Computed values

Au3Ho in Pmmn | r2SCANh | cell volume per atom 19.4 Å³/atom; vs experiment: volume 19.13 Å³/atom (diffraction)
antifluorite Rb2O in Fm-3m | r2SCANh | cell volume per atom 25.4 Å³/atom; vs experiment: volume 25.52 Å³/atom (diffraction)